formula	space group	system	functional	remark	result	experiment
Cd2LuSbO6	No. 12	-	PBE0	-	calculated minimum direct band gap 3.894 eV; median energy of optical transitions 10.88 eV	-
hexagonal strontium nickelate	-	-3% strain applied along the [1-100] axis	PBEsol+DMFT	-	highest long-lived on-site d-electron moment in the paramagnetic (PM) phase 0.016 Bohr magnetons; max. d-shell μ_inst 1.175 Bohr magnetons	-
Cd2Hg3S3Se2	No. 166	constrained to the Cd2Pb3S3Se2 lattice	r²SCAN	-	electronic DOS in a window of about ±0.2 eV centered on the Fermi energy 0.414 states/eV per atom	-
Ge2H7NS	No. 9	-	r²SCAN+rVV10	-	calculated minimum direct band gap 3.243 eV	-
Au2HgGeS4	No. 31	-	WC	doubtful: it includes the strain energy of another functional's geometry	formation enthalpy -0.14 eV per atom	-
Sc4SeS2	No. 166	-	PBEsol	-	volume per atom 19.1 Å³ per atom	-
cadmium metagermanate	No. 167	-	SevenNet-l3i5 (machine-learned potential)	-	formation enthalpy -1.32 eV per atom	-
MoIr	No. 221	-	PBEsol	-	calculated E_gap 0.00 eV	MoIr (Pmma): band gap = 0 eV (a metal, no gap)
AsAt3	No. 148	-	HSE06+D3(BJ)	-	volume per atom 36.6 Å³ per atom	-
AlGeSb	No. 164	constrained to the GaGeSb lattice	LAK	-	electronic DOS in a window of about ±0.2 eV centered on the Fermi energy 0.050 states/eV per atom	-
GeBi2Te4	R-3m	R-3m order with 20% unlike pairs	LDA	doubtful: it includes the strain energy of another functional's geometry	energy relative to the R-3m ordering with 40% unlike pairs 18.83 meV per atom	-
AlMoCo10	No. 148	-	SevenNet-l3i5 (machine-learned potential)	without LO-TO splitting	highest optical phonon frequency at Γ 343 1/cm	-
SrAg3Al2	No. 191	-	HSE06	-	formation enthalpy -0.23 eV per atom	-
CsFe2As2	No. 139	-	r²SCAN+SOC	-	electronic DOS in a window of about ±0.2 eV centered on the Fermi energy 0.585 states/eV per atom; largest atomic spin magnetic moment 1.415 Bohr magnetons; maximum on-site orbital magnetic moment (absolute value) 0.039 Bohr magnetons	-
indium monobismuthide	No. 129	-	r²SCAN	-	lattice parameter a 4.873 Å; lattice constant c 5.311 Å; mass per unit volume 8.527 g/cm^3; average distance from each atom to its closest neighbor 3.088 Å; d_min(Bi–first shell) 3.088 Å; longest Bi–X distance (X = first-shell neighbor) 3.088 Å	a = 4.959, c = 4.84 Å (15 K, quoted from Kubiak and Janczak)
CdMg3S3Se	No. 38	-	r²SCAN	-	calculated E_gap 2.54 eV	-
Ge3Te4	No. 166	pressure: 1 GPa	rev-vdW-DF2	doubtful	electronic DOS in a window of about ±0.2 eV centered on the Fermi energy 0.553 states/eV per atom	-
Hf3TiPd12	No. 164	-	SevenNet-0 (machine-learned potential)	without LO-TO splitting	highest optical phonon frequency at Γ 197 1/cm	-
Lu2IrCrO8	No. 65	-	PET-OMat-S (machine-learned potential)	-	volume per atom 12.4 Å³ per atom	-
Si3CSe8	No. 5	-	DD-PBE0	-	calculated minimum direct band gap 2.828 eV	-
NbS2	R-3m	-	GFN1-xTB (tight binding)	-	electronic DOS in a window of about ±0.2 eV centered on the Fermi energy 1.082 states/eV per atom; ⟨vF⟩ 1.957 10⁵ m/s	-
HfNF	No. 166	-	r²SCAN+D3(BJ)	-	volume per atom 11.4 Å³ per atom	-
NbV8Mo	No. 12	-	PBEsol	without LO-TO splitting	highest optical phonon frequency at Γ 271 1/cm	-
MgCr2Pd9	I4/mmm	-	PET-OMat-S (machine-learned potential)	not the ground state	elastic constant C44 80.82 GPa; Hill-averaged Poisson ratio 0.286; longitudinal wave velocity of the polycrystalline aggregate 4.219 km s⁻¹; shear sound speed (polycrystalline) 2.311 km s⁻¹; elastic Debye temperature θD 310.5 K	-